DFT results

Formula & Symmetry & Case & Theory & Remark & Result & experimental value \\
\hline
HPbSeCl & C2/m & +3% biaxial strain in the (001) plane, other dimensions held & HSE06 hybrid DFT & - & calculated band gap E$_{g}$ 2.42 eV & - \\
cubic potassium metatantalate & - & - & rev-vdW-DF2 & - & atomic volume 12.9 Å³/atom & volume 12.69 Å³/atom (298 K, diffraction) \\
SnZrI$_{4}$Cl$_{2}$ & P-1, triclinic & - & r2SCAN meta-GGA & - & E$_{f}$ -1.24 eV per atom & - \\
MgCd$_{2}$Zn$_{4}$O$_{7}$ & Cm, monoclinic & (001) biaxial strain, ε = +0.5% & r2SCAN meta-GGA & - & ΔE vs. the undeformed cell 0.401 meV/atom; mean in-plane stress σ$_{∥}$ (positive = tensile) 1.190 GPa & - \\
NbWSSe3 & P3m1 & -1.6% biaxial strain in the (0001) plane & rVV10 & - & calculated band gap E$_{g}$ 0.00 eV & - \\
Rb2TeS2 & Cmc21 & +1% biaxial strain in the (001) plane & r2SCAN meta-GGA & - & ΔE vs. the undeformed cell 0.822 meV/atom; mean in-plane stress σ$_{∥}$ (positive = tensile) 0.391 GPa & - \\
Sr$_{2}$Cr$_{3}$As$_{2}$O$_{2}$ & I-4m2, tetragonal & - & r2SCAN+rVV10 & - & D(E) averaged from about 0.2 eV below to about 0.2 eV above E$_{F}$ 0.330 states/eV per atom; degree of spin polarisation around E$_{F}$ 21.21 %; maximum spin magnetic moment on a single atom 3.344 μB & Sr2Cr3As2O2 (I4/mmm): ordered moment 2.19 μB (for Cr, 4 K, neutron powder diffraction) \\
Pd$_{4}$CuIn & P3m1, trigonal & - & SevenNet-0 (machine-learned potential) & - & B$_{0}$ 131 GPa & - \\
Ga$_{5}$AlN$_{6}$ & P3m1, trigonal & - & r2SCAN meta-GGA & - & minimum optical phonon frequency ω$_{min}$ at the Γ point (imaginary modes negative) 81.14 cm-1; directionally averaged lattice thermal conductivity κ$_{L}$ at 300 K 153.4 W/mK; basal-plane (⊥ c) lattice thermal conductivity at T = 300 K 179.3 W/mK; κ$_{l}$,avg (300 K, no isotope scattering) 173.8 W/mK & - \\
B2 iron monoaluminide & - & - & r2SCAN+SOC & - & D(E) averaged from about 0.4 eV below to about 0.4 eV above E$_{F}$ 1.035 states/eV per atom; maximum spin magnetic moment on a single atom 0.853 μB; maximum on-site orbital magnetic moment (absolute value) 0.049 μB & ordered moment 0 μB (for Fe) \\
EuTi$_{2}$Ir$_{2}$ & I4/mmm, tetragonal & in the CaTi$_{2}$Ir$_{2}$ lattice & r2SCAN meta-GGA & - & minimum optical phonon frequency ω$_{min}$ at the Γ point (imaginary modes negative) 92.79 cm-1 & - \\
Sc$_{4}$Nb$_{4}$Sn$_{3}$Ge & I4mm, tetragonal & - & r2SCAN+rVV10 & doubtful: the cell and its end members may not have kept one structure & ΔE$_{mix}$ vs. P4/nmm ScNbGe and P4/nmm ScNbSn 15.02 meV/atom & - \\
Ta$_{4}$CuNi$_{2}$ & Cmmm, orthorhombic & - & HSEsol & - & calculated band gap E$_{g}$ 0.00 eV & - \\
BaMgSbH & P3m1 & - & r2SCAN meta-GGA & - & hole conductivity effective mass (directional harmonic mean) 0.575 m₀ & - \\
CaAgIn$_{2}$ & R3m, rhombohedral & - & PET-OMAD-S (machine-learned potential) & - & elastic stiffness c44 20.86 GPa; polycrystalline Poisson's ratio ν (Hill average) 0.304; polycrystalline longitudinal elastic wave velocity v$_{l}$ 3.259 km s⁻¹; polycrystalline shear wave velocity 1.730 km s⁻¹; Debye temperature from elastic constants 196.2 K & - \\
ZrNiCuSi2 & I-4m2 & -1.2% uniaxial strain along [100] & DFT (PBEsol) & without LO-TO splitting & highest Γ-point phonon frequency 514 cm-1 & - \\
Sc4Zn3CdSn4 & Imm2 & - & DFT (PBEsol) & - & E$_{f}$ -0.45 eV per atom & - \\
SrGa$_{2}$Ge$_{2}$O$_{8}$ & P-3, trigonal & - & r2SCAN meta-GGA & - & mean electronic dielectric constant ε$_{∞}$ 2.835; static refractive index n(0) averaged over directions 1.684; birefringence (n$_{e}$ − n$_{o}$) -0.002 & - \\
MgHgZn$_{2}$S$_{4}$ & I-42m, tetragonal & - & r2SCAN meta-GGA & - & static dielectric constant κ 9.9 & - \\
BaPd$_{2}$P$_{2}$ & P4/mmm, tetragonal & in the CaPd$_{2}$P$_{2}$ lattice & LAK & - & D(E) averaged from about 0.2 eV below to about 0.2 eV above E$_{F}$ 0.317 states/eV per atom & - \\
Zr$_{2}$TiSb & P4/mmm, tetragonal & - & DFT (PBEsol) & - & E$_{f}$ -0.44 eV per atom & - \\
CuSnBi & F-43m, cubic & pressure: 3 GPa & HSE12 & - & atomic volume 23.3 Å³/atom & - \\
Ti$_{6}$PtSn$_{2}$ & P-62m, hexagonal & - & optB88-vdW & - & D(E) averaged from about 0.2 eV below to about 0.2 eV above E$_{F}$ 0.990 states/eV per atom & - \\
Sc$_{2}$CF$_{2}$ & R-3m, rhombohedral & (0001) biaxial strain, ε = +0.75% & rVV10 & - & minimum optical phonon frequency ω$_{min}$ at the Γ point (imaginary modes negative) 164.0 cm-1 & - \\
elemental silicon (Si) & Ia-3, cubic & pressure: 2 GPa & WC & - & minimum optical phonon frequency ω$_{min}$ at the Γ point (imaginary modes negative) 144.6 cm-1 & - \\
Y$_{2}$SiS & I4$_{1}$/amd, tetragonal & - & DFT-LDA & - & D(E) averaged from about 0.2 eV below to about 0.2 eV above E$_{F}$ 0.258 states/eV per atom & - \\
Ta$_{2}$VCo$_{2}$Ru & C2/m, monoclinic & - & DFT (PBEsol) & - & atomic volume 13.5 Å³/atom & - \\
TiFe$_{4}$Au & F-43m, cubic & - & EAM (force field) & - & atomic volume 13.3 Å³/atom & - \\
Na2CdSTe & P3m1 & +2.25% shear strain between [1-100] and [0001] & SOGGA & without LO-TO splitting & highest Γ-point phonon frequency 259 cm-1 & - \\
Ga$_{2}$Al$_{3}$PAs$_{4}$ & R3m, rhombohedral & - & PET-OMat-S (machine-learned potential) & - & minimum optical phonon frequency ω$_{min}$ at the Γ point (imaginary modes negative) 48.51 cm-1 & - \\
TiSn$_{3}$O$_{8}$ & Immm, orthorhombic & - & rigid-ion Morse (force field) & - & ΔE$_{mix}$ vs. P42/mnm TiO$_{2}$ and P42/mnm SnO$_{2}$ 6.825 meV/atom & - \\
TiAlO3 & R-3 & +1% biaxial strain in the (0001) plane & r2SCAN meta-GGA & without LO-TO splitting & highest Γ-point phonon frequency 722 cm-1 & - \\